Calculated properties

According to PBE, ordered Sn1.5Ge0.5C in No. 156 (P = 12 GPa) has a cell volume per atom of 18.0 Å³ per atom.
At the optB88-vdW level, C3Ge3Pb2Si4 in No. 156 shows a cell volume per atom of 17.9 Å³ per atom.
At the MACE-MPA-0 (machine-learned potential) level, zinc-blende ZnS in F-43m shows a cell volume per atom of 20.2 Å³ per atom. When it is measured, the volume is 19.09 Å³/atom (diffraction).
At the PET-OMat-S (machine-learned potential) level, Ir3Pd2RuSi3 in No. 38 shows a cell volume per atom of 14.4 Å³ per atom.